Al$_2$BPAs$_2$ (space group I$\bar{4}$m2) by PBE => volume 19 Å³ per atom
AlN, C$_\text{N}$, substitution level 1/24 by HSE06@PBE => calculated widest gap near the Fermi level 3.452 eV, calculated gap between filled and empty levels 1.353 eV, net spin moment of the cell 1 μB, largest spin moment on one atom 0.174 μB [measured: undoped AlN (2H, P63mc): band gap = 6.2 eV (300 K)]
ordered Si$_{0.5}$Ge$_{0.5}$ (space group Iba2) by PBEsol (remark: doubtful: it includes the strain energy of another functional's geometry) => formation energy 0.1 eV per atom
MgZnCl4 (space group P-4m2), Se substituting for Cl (next to 2 Zn), 6.25% Se by rev-vdW-DF2 => net spin moment of the cell 0.999 μB, largest spin moment on one atom 0.516 μB
MoAs$_2$ (space group C2/m), (100) face, thickness t = 11.9 Å by r2SCAN => density of states within about 0.2 eV of the Fermi level 0.536 states/eV per atom
FeGa$_3$ (space group P4$_2$/mnm), (001) face, thickness t = 9.7 Å by PBEsol => mean distance to the nearest neighbour 2.390 Å, distance between the film's outermost nuclei 9.604 Å, shortest distance between two atoms 2.309 Å
TaPt3S2Se6 (space group Pm) by GFN1-xTB (tight binding) => density of states within about 0.4 eV of the Fermi level 0.327 states/eV per atom
TiCoNiSi2 (space group I-4m2), (100) surface, 5.4 Å film by PBEsol => calculated band gap 0.0 eV
TaSnSe$_4$ (space group P2/m), two-dimensional structure, N = 2 layers by PBE+D3(BJ) => work function 5.3 eV
Al$_3$GaN$_3$As (space group Amm2) by PBEsol => volume 13 Å³ per atom
Na$_2$LiF$_3$ (space group P$\bar{3}$m1) by PBE => lattice constant a 3.182 Å, lattice constant c 7.876 Å, density 2.642 g/cm³, mean distance to the nearest neighbour 2.235 Å, shortest distance between two atoms 2.158 Å
2H-MoS$_2$ (space group P6$_3$/mmc), Re$_\text{Mo}$, substitution level 1/8 by PBE+D3(BJ) => lattice constant a 3.141 Å, lattice constant c 12.01 Å, mean distance from the doped site to its 6 nearest neighbours 2.389 Å, change in volume per atom -0.901 %
Al$_2$NP (space group P3m1), (11$\bar{2}$0) face, thickness t = 3.5 Å by PBEsol => mean distance to the nearest neighbour 1.911 Å, distance between the film's outermost nuclei 2.771 Å, shortest distance between two atoms 1.780 Å
TaNbO5 (space group Pmn21), (100) surface, 9.6 Å film by PBE => calculated band gap 2.0 eV
ordered Sn$_{0.5}$Si$_{0.5}$O$_2$ (space group Cmmm) by HSE06@PBE => calculated smallest direct gap 4.126 eV
TaTi$_3$Si$_4$ (space group Pmmm), Nb$_\text{Ta}$, substitution level 1/4 by LDA (remark: doubtful: it includes the strain energy of another functional's geometry) => substitution energy -0.2 eV
Mg3Hg2S2Te3 (space group Cm) by r2SCAN => hole mass (harmonic mean over directions) 0.520 m_e
Ga$_2$AlSb$_3$ (space group Pm), V$_\text{Sb}^{0}$ (site 4 of 6), 24-site supercell, all Δμ = 0 relative to the elemental phases by PBEsol => formation energy 2.7 eV
GeSi$_2$ (space group Imma), (010) face, 11.7 Å thick hydrogen-passivated film by PBEsol => electron affinity 3.7 eV
chalcopyrite CuGaSe2 (space group I-42d), (110) surface, 7.9 Å film by PBEsol => ionization potential 5.2 eV
In$_6$SbP$_3$As$_2$ (space group P3m1) by PBE => density 5.013 g/cm³, mean distance to the nearest neighbour 2.627 Å, lattice constant a 4.343 Å, lattice constant c 21.36 Å, mean distance from P to its 4 nearest neighbours 2.619 Å, mean distance from Sb to its 4 nearest neighbours 2.794 Å
AlBN2 (space group P-4m2), In substituting for Al, 1 in 8 by PBEsol => calculated widest gap near the Fermi level 2.969 eV, calculated gap between filled and empty levels 2.969 eV
wurtzite SiC by PBEsol => volume 10 Å³ per atom [measured: volume = 10.34 Å³/atom (diffraction)]
HfSiO$_4$ (space group F$\bar{4}$3m), Bi$_\text{Hf}$, substitution level 1/4 by PBEsol => net spin moment of the cell 0.999 μB, largest spin moment on one atom 0.189 μB